Computed values

CoPtPdRu intermetallic (space group Pmmm, no. 47) by PET-OMat-S (machine-learned potential) -> Voigt–Reuss–Hill shear modulus 96.56 GPa, Young's modulus (Voigt–Reuss–Hill average) 250.2 GPa, Hill-averaged Poisson ratio 0.296, longitudinal wave speed c_L in a polycrystal 4.936 km/s, transverse sound velocity v_t of the polycrystalline aggregate 2.658 km/s, θ_D from elastic constants 366.4 K
PbFe2SnO6 (space group P4/mmm) by MACE-MPA-0 (machine-learned potential) -> Voigt–Reuss–Hill shear modulus 40.24 GPa, Young's modulus (Voigt–Reuss–Hill average) 111.6 GPa, elastic stiffness coefficient c11 202.8 GPa, elastic stiffness coefficient c12 162.1 GPa, elastic stiffness coefficient c13 124.7 GPa, elastic stiffness coefficient c33 243.7 GPa
copper oxide (Cu₂O) (space group Pn-3m, no. 224) by DFT-PBEsol -> Voigt–Reuss–Hill shear modulus 5.62 GPa, Young's modulus (Voigt–Reuss–Hill average) 16.63 GPa, elastic stiffness coefficient c11 140.0 GPa, elastic stiffness coefficient c12 125.0 GPa, elastic stiffness coefficient c44 4.64 GPa; vs experiment: shear modulus 10.35 GPa (Cu2O type, Hill average from single-crystal elastic constants, ultrasonic pulse), Young's modulus 30.12 GPa, C11 121 GPa (cuprite, simple cubic, quoted earlier experiment), C12 105 GPa, C44 10.9 GPa (cubic)
LaTlSSe (space group R3m) by MACE-MPA-0 (machine-learned potential) -> Voigt–Reuss–Hill shear modulus 18.32 GPa, Young's modulus (Voigt–Reuss–Hill average) 46.99 GPa, elastic stiffness coefficient c11 67.91 GPa, elastic stiffness coefficient c12 21.98 GPa, elastic stiffness coefficient c13 22.81 GPa, elastic stiffness coefficient c33 54.90 GPa
SiC (space group R-3m) by PET-MAD-S 1.6 (machine-learned potential) -> Voigt–Reuss–Hill shear modulus 143.0 GPa, Young's modulus (Voigt–Reuss–Hill average) 342.8 GPa, elastic stiffness coefficient c11 434.1 GPa, elastic stiffness coefficient c12 89.46 GPa, elastic stiffness coefficient c13 40.18 GPa, elastic stiffness coefficient c33 497.1 GPa; vs experiment: SiC (α (mainly 6H), P63mc): shear modulus 195 GPa (ceramic, hot-pressed, Al-based sintering aid, ultrasonic wave speeds); SiC (α, P63mc): Young's modulus 450 GPa (pressureless-sintered dense commercial ceramic)
tantalum vanadium phosphide (TaVP₂) (space group P4/mmm, no. 123) by PET-OMat-S (machine-learned potential) (remark: not the ground state) -> Voigt–Reuss–Hill shear modulus 57.68 GPa, Young's modulus (Voigt–Reuss–Hill average) 155.2 GPa, elastic stiffness coefficient c11 232.3 GPa, elastic stiffness coefficient c12 192.6 GPa, elastic stiffness coefficient c13 70.67 GPa, elastic stiffness coefficient c33 372.1 GPa
titanium palladium silicide (TiPdSi₄) (space group R-3m, no. 166) by PET-OMat-S (machine-learned potential) -> Voigt–Reuss–Hill shear modulus 51.25 GPa, Young's modulus (Voigt–Reuss–Hill average) 133.8 GPa, elastic stiffness coefficient c11 160.0 GPa, elastic stiffness coefficient c12 85.83 GPa, elastic stiffness coefficient c13 79.01 GPa, elastic stiffness coefficient c33 232.9 GPa
scandium barium bismuth oxide (ScBa₂BiO₆) (space group P4/mmm, no. 123) by SevenNet-0 (machine-learned potential) -> Voigt–Reuss–Hill shear modulus 67.77 GPa, Young's modulus (Voigt–Reuss–Hill average) 168.3 GPa, Hill-averaged Poisson ratio 0.241, longitudinal wave speed c_L in a polycrystal 5.459 km/s, transverse sound velocity v_t of the polycrystalline aggregate 3.187 km/s, θ_D from elastic constants 421.7 K
niobium aluminum boride (NbAlB₄) (space group Pmmm, no. 47) by PET-OMat-S (machine-learned potential) -> Voigt–Reuss–Hill shear modulus 146.1 GPa, Young's modulus (Voigt–Reuss–Hill average) 363.1 GPa
potassium bismuth tin oxide (KBiSn₂O₆) (space group P4/mmm, no. 123) by MACE-MPA-0 (machine-learned potential) -> Voigt–Reuss–Hill shear modulus 74.07 GPa, Young's modulus (Voigt–Reuss–Hill average) 189.3 GPa, elastic stiffness coefficient c11 245.7 GPa, elastic stiffness coefficient c12 75.33 GPa, elastic stiffness coefficient c13 87.51 GPa, elastic stiffness coefficient c33 289.9 GPa
ordered AlIn₀.₅Ga₀.₅O₃ (space group R3, no. 146) by SevenNet-l3i5 (machine-learned potential) -> Voigt–Reuss–Hill shear modulus 91.91 GPa, Young's modulus (Voigt–Reuss–Hill average) 238.5 GPa, elastic stiffness coefficient c11 355.8 GPa, elastic stiffness coefficient c12 161.9 GPa, elastic stiffness coefficient c13 106.7 GPa, elastic stiffness coefficient c33 315.1 GPa
Cu by PET-OMat-S (machine-learned potential) -> Voigt–Reuss–Hill shear modulus 48.93 GPa, Young's modulus (Voigt–Reuss–Hill average) 132.0 GPa, elastic stiffness coefficient c11 177.9 GPa, elastic stiffness coefficient c12 128.9 GPa, elastic stiffness coefficient c44 77.53 GPa, Hill-averaged Poisson ratio 0.349; vs experiment: shear modulus 45 GPa (291 K), Young's modulus 120 GPa (fcc), C11 176 GPa (fcc), C12 121 GPa (fcc, single crystal, 298 K), C44 75.5 GPa (fcc, single crystal, 298 K), Poisson's ratio 0.343 (A1 (fcc))
AuCu3-type Sn₃Th (space group Pm-3m, no. 221) by DFT (r2SCAN) -> Voigt–Reuss–Hill shear modulus 30.37 GPa, Young's modulus (Voigt–Reuss–Hill average) 80.11 GPa, elastic stiffness coefficient c11 99.97 GPa, elastic stiffness coefficient c12 60.71 GPa, elastic stiffness coefficient c44 40.69 GPa, Hill-averaged Poisson ratio 0.319
RuAl₂ intermetallic (space group I4/mmm, no. 139) by PET-OMat-S (machine-learned potential) -> Voigt–Reuss–Hill shear modulus 107.6 GPa, Young's modulus (Voigt–Reuss–Hill average) 265.9 GPa, elastic stiffness coefficient c11 277.4 GPa, elastic stiffness coefficient c12 117.2 GPa, elastic stiffness coefficient c13 116.9 GPa, elastic stiffness coefficient c33 250.3 GPa
potassium telluride (K₂Te) (space group Fm-3m, no. 225) by DFT (LDA) -> Voigt–Reuss–Hill shear modulus 7.48 GPa, Young's modulus (Voigt–Reuss–Hill average) 19.55 GPa, elastic stiffness coefficient c11 26.99 GPa, elastic stiffness coefficient c12 11.78 GPa, elastic stiffness coefficient c44 7.40 GPa
cadmium sulfide (CdS) (space group F-43m, no. 216), at the lattice parameters of CdSe by PET-OMAD-S (machine-learned potential) -> Voigt–Reuss–Hill shear modulus 18.62 GPa, Young's modulus (Voigt–Reuss–Hill average) 46.91 GPa, elastic stiffness coefficient c11 48.51 GPa, elastic stiffness coefficient c12 24.58 GPa, elastic stiffness coefficient c44 25.04 GPa, Hill-averaged Poisson ratio 0.260; vs experiment: unstrained CdS (P63mc): Young's modulus 41 GPa (polycrystal, 298 K), Poisson's ratio 0.364 (isotropic average of measured elastic constants); unstrained CdS (hexagonal, P63mc): shear modulus 15 GPa (polycrystal, 293 K)